Calculated properties

monoclinic ordered PdSi₀.₂₅Ge₀.₇₅ [No. 6] was studied in vdW-DF-cx, where its DOS within ~0.2 eV of EF equals 0.255 states/eV per atom.
Within WC, cubic AlRu₂W [No. 225] is found to have a DOS within ~0.2 eV of EF of 1.028 states/eV per atom and an average band velocity magnitude at EF of 2.459 10⁵ m/s.
orthorhombic NiPtV [No. 47] was studied in r2SCAN, where its DOS within ~0.2 eV of EF equals 0.758 states/eV per atom.
orthorhombic CrTaCN [No. 25] (at 4 GPa) was studied in PBEsol (remark: doubtful), where its DOS within ~0.2 eV of EF equals 0.190 states/eV per atom and its average band velocity magnitude at EF equals 2.840 10⁵ m/s.
NdAu2Si2 [I4/mmm] was studied in rSCAN (remark: not the ground state), where its DOS within ~0.2 eV of EF equals 0.747 states/eV per atom, its spin polarization P close to the Fermi level equals 63.33 % and its maximum local spin moment equals 2.851 Bohr magnetons.
Mg2Pb [Fm-3m] (+1.5% biaxial strain in the (001) plane, other dimensions held) was studied in PBE (remark: doubtful: the k-mesh, or the interpolation on it, may be too coarse), where its DOS within ~0.2 eV of EF equals 0.129 states/eV per atom.
Within revPBE+D3(BJ), PbHg2SnO5 [P3m1] is found to have a DOS within ~0.2 eV of EF of 0.199 states/eV per atom.
monoclinic ordered Mn₂Ga₀.₅Al₀.₅B₂ [No. 12] (+0.5% biaxial strain in the (010) plane) was studied in LDA, where its DOS within ~0.2 eV of EF equals 0.692 states/eV per atom, its spin polarization P close to the Fermi level equals 18.11 % and its maximum local spin moment equals 0.318 Bohr magnetons.
Within AM05, AlB2-type CrB₂ [No. 191] (at 8 GPa) is found to have a DOS within ~0.2 eV of EF of 0.745 states/eV per atom, an average band velocity magnitude at EF of 3.079 10⁵ m/s, a spin polarization P close to the Fermi level of 19.73 % and a maximum local spin moment of 0.152 Bohr magnetons. In the lab, CrB2 (hexagonal C32 (AlB2-type), P6/mmm) at ambient pressure shows an ordered moment of 0.5 μB (single crystal, for Cr, neutron scattering).
A free-standing 2D crystal of MoTiTe₄ was studied in PBE, where its DOS within ~0.2 eV of EF equals 0.725 states/eV per atom.
Within LDA, hexagonal TaP [No. 187] is found to have a DOS within ~0.2 eV of EF of 0.156 states/eV per atom and an average band velocity magnitude at EF of 4.038 10⁵ m/s.
Within PBE, a free-standing 2D crystal of SnTaS₄ (on the lattice of TaSnSe4) is found to have a DOS within ~0.2 eV of EF of 0.398 states/eV per atom.
monoclinic NbFeO₂S₂ [No. 6] (at 8 GPa) was studied in PBE, where its DOS within ~0.2 eV of EF equals 0.333 states/eV per atom, its spin polarization P close to the Fermi level equals -98.00 % and its maximum local spin moment equals 0.922 Bohr magnetons.
Within revPBE, tetragonal BiTiLa₂O₆ [No. 123] (remark: doubtful) is found to have a DOS within ~0.2 eV of EF of 0.494 states/eV per atom.
hexagonal NbZnLi₂O₄ [No. 187] was studied in PBE, where its DOS within ~0.2 eV of EF equals 0.056 states/eV per atom.
Within LDA, rhombohedral NiSn₃Te₄ [No. 160] (on the lattice of Pt3NiTe4) is found to have a DOS within ~0.2 eV of EF of 0.422 states/eV per atom.